## CoAgAl2 (space group P4/mmm)
r²SCAN results
remark: doubtful: it includes the strain energy of another functional's geometry
heat of formation: -0.31 eV atom⁻¹

## delta-AuSn
GGA-PBEsol results
heat of formation: -0.21 eV atom⁻¹
experiment: formation enthalpy -30.5 kJ/mol (at 273 K, by metal solution calorimetry)

## B4Co3LaO12 (space group R32), +1% biaxial strain in the (0001) plane
LAK results
average electron effective mass: 2.20 m₀

## HfO8TiZr2 (space group P-1), +3% biaxial strain in the (001) plane
r²SCAN results
mean atomic volume: 12.6 Å³/atom

## Si7Sn (space group P-43m), +1% biaxial strain in the (001) plane
MACE-MPA-0 (machine-learned potential) results
minimum optical phonon frequency ω_min at the Γ point (imaginary modes negative): 106.6 cm-1

## monoclinic zirconium(IV) oxide, -2% uniaxial strain along [001]
SevenNet-0 (machine-learned potential) results
energy relative to the unstrained structure: 2.441 meV per atom
uniaxial stress (tension positive): -3.138 GPa

## Mg5PbS3Se3 (space group Cm)
GGA-PBEsol results
computed band gap Eg: 2.00 eV

## NdS (space group Fm-3m), +2.4% uniaxial strain along [001], other dimensions held
HSE results
computed band gap Eg: 0.00 eV
experiment: unstrained NdS (NaCl type, Fm-3m): band gap 0 eV (a metal, no gap)

## Ge3Ta5 (space group I4/mcm), +0.5% biaxial strain in the (001) plane
r²SCAN results
relative change in the (001) interplanar spacing: -0.413 %

## AgAuCuSn (space group F-43m)
LAK results
N(E) within ~0.2 eV of EF: 0.220 states/eV per atom
Fermi-surface average of vF: 12.00 10⁵ m/s

## Hg2Li4NiSn (space group R3m), +1.6% uniaxial strain along [0001]
GGA-PBEsol results
N(E) within ~0.2 eV of EF: 0.341 states/eV per atom
energy relative to the unstrained structure: 1.071 meV per atom
uniaxial stress (tension positive): 1.364 GPa

## OSSn (space group P4/nmm)
LDA results
mean atomic volume: 15.3 Å³/atom

## monoclinic lanthanum orthotantalate (space group P2_1/c), -0.75% uniaxial strain along [100]
GGA-PBEsol results
lattice parameter along the a axis: 7.570 angstrom
cell parameter along the b axis: 5.540 angstrom
c lattice constant: 7.793 angstrom
ρ_calc: 7.944 g/cc
average nearest-neighbor distance ⟨dNN⟩: 2.027 angstrom
shortest bond length from O to its first coordination sphere: 1.922 angstrom
experiment: LaTaO4 (monoclinic P21/c): a = 7.701, b = 5.561 Å (ceramic, powder XRD, on the paper's own axes)

## AlN2Y (space group P4/mmm)
GGA-PBEsol results
mean atomic volume: 11.9 Å³/atom

## NiAs-type magnesium monosulfide
GGA-PBEsol results
mean atomic volume: 17.5 Å³/atom
experiment: MgS (Fm-3m): volume 17.61 Å³/atom (diffraction)

## Ge2SSe, nanosheet, +2% biaxial strain in its plane
WC results
energy relative to the unstrained structure: 6.493 meV per atom
mean normal membrane stress (tension positive): 1.196 N/m